{"compound": "Ga2AlBN4", "space_group": "P-42m", "method": "HSE06", "calculated smallest direct gap [eV]": 4.332, "hole conductivity effective mass (directional harmonic mean) [m_e]": 0.609}
{"compound": "ordered Ga0.25Al0.75As", "space_group": "P3m1, No. 156", "expt.": "Ga0.25Al0.75As (alloy, F-43m): smallest direct gap = 2.42 eV (300 K, Schottky barrier photoresponse)", "method": "HSE06", "calculated smallest direct gap [eV]": 1.977}
{"compound": "lanthanum tantalate", "space_group": "C2/m, No. 12", "system": "in the LuTaO4 lattice", "method": "revPBE0", "calculated smallest direct gap [eV]": 6.438}
{"compound": "indium nitride", "system": "-1.5% biaxial strain parallel to (10-10)", "expt.": "unstrained InN (P63mc): band gap = 0.69 eV", "method": "HSE06", "calculated smallest direct gap [eV]": 0.719}
{"compound": "ordered RbNa0.5Li0.5Te", "space_group": "P-4m2, No. 115", "system": "in the Cs2NaLiTe2 lattice", "method": "DSH", "calculated smallest direct gap [eV]": 3.572}
{"compound": "In1 K1 Se2", "space_group": "I-4m2, No. 119", "system": "in the KInS2 lattice", "expt.": "In1 K1 Se2 (C2/c): optical gap = 2.71 eV (at an unstated temperature, from a Tauc plot of absorption, on a film)", "method": "r2SCANh", "calculated smallest direct gap [eV]": 2.540}
{"compound": "Ag1 As1 Na2 Te4", "space_group": "I-4, No. 82", "method": "HSE06", "calculated smallest direct gap [eV]": 1.188, "hole conductivity effective mass (directional harmonic mean) [m_e]": 1.812}
{"compound": "BaO", "space_group": "P63/mmc", "system": "at 4 GPa", "expt.": "BaO (NaCl type, Fm-3m) at ambient pressure: smallest direct gap = 3.98 eV (single crystal, 2 K, direct gap at X point)", "method": "PBEsol", "calculated smallest direct gap [eV]": 2.116}
{"compound": "H2CdO2", "space_group": "Cm", "method": "HSE06", "calculated smallest direct gap [eV]": 3.548}
{"compound": "Ga2Se2S", "space_group": "Cm", "system": "-3% biaxial strain in the (100) plane", "method": "TASK", "calculated smallest direct gap [eV]": 2.152}
{"compound": "titanium dioxide", "space_group": "C2/m, No. 12", "expt.": "TiO2 (anatase, I41/amd): smallest direct gap = 3.98 eV (experiment quoted from earlier work)", "method": "HSE06", "calculated smallest direct gap [eV]": 4.335}
{"compound": "montroydite (mercuric oxide)", "system": "+1% biaxial strain parallel to (001)", "method": "evGW0@r2SCAN", "calculated smallest direct gap [eV]": 3.242}
{"compound": "H1 La1 S2", "space_group": "P21/m, No. 11", "system": "uniaxially strained by -1% along [100]", "method": "HISS", "calculated smallest direct gap [eV]": 3.765, "E(ε) − E(0) [meV atom⁻¹]": 0.462, "stress along the uniaxial loading direction (positive for tension) [GPa]": -0.655}
{"compound": "Cl4 Cs2 F2 Ge1", "space_group": "I4/mmm, No. 139", "system": "+3% biaxial strain parallel to (001)", "method": "HSE06", "calculated smallest direct gap [eV]": 4.741}
{"compound": "beta-vanadium pentoxide", "space_group": "P21/m, No. 11", "expt.": "V2O5 (Pmmn): smallest direct gap = 2.3 eV (powder, diffuse reflectance)", "method": "TASK", "calculated smallest direct gap [eV]": 2.425}
{"compound": "cadmium indium telluride", "space_group": "I4/m, No. 87", "expt.": "CdIn2Te4 (I-4): smallest direct gap = 1.25 eV", "method": "HSE06", "calculated smallest direct gap [eV]": 1.321}
{"compound": "Sc2InAlN4", "space_group": "Pm", "system": "+1.5% biaxial strain in the (010) plane", "method": "HSE06", "calculated smallest direct gap [eV]": 2.959}
{"compound": "ordered Mg0.5Zn0.5O", "space_group": "I41/amd, No. 141", "system": "-1.5% biaxial strain parallel to (001)", "expt.": "Mg0.5Zn0.5O (alloy, P63mc): band gap = 4.5 eV (film)", "method": "GW (G0W0 from r2SCAN)", "calculated smallest direct gap [eV]": 5.256}
{"compound": "As1 Ba1", "space_group": "P-6m2, No. 187", "system": "in the BaSb lattice", "method": "HSE06", "calculated smallest direct gap [eV]": 1.067}
{"compound": "ordered CuGa0.5Al0.5O2", "space_group": "P-3m1, No. 164", "system": "pressurized to 4 GPa", "method": "r2SCAN+D4", "calculated smallest direct gap [eV]": 2.720}
{"compound": "Cd1 K1 Na1 S2", "space_group": "P2/c, No. 13", "method": "HSE06", "calculated smallest direct gap [eV]": 2.717}
{"compound": "ullmannite-type IrBiSe", "system": "in the IrBiS lattice", "method": "DD-PBE0+SOC", "calculated smallest direct gap [eV]": 1.140}
{"compound": "Li3 Nb1 Se1 Te3", "space_group": "R3m, No. 160", "method": "r2SCAN", "calculated smallest direct gap [eV]": 0.662}
{"compound": "C1 Ge3 Si6", "space_group": "Cm, No. 8", "system": "uniaxially strained by -1.5% along [001]", "method": "HSE06", "calculated smallest direct gap [eV]": 0.931, "E(ε) − E(0) [meV atom⁻¹]": 2.817, "stress along the uniaxial loading direction (positive for tension) [GPa]": -3.214}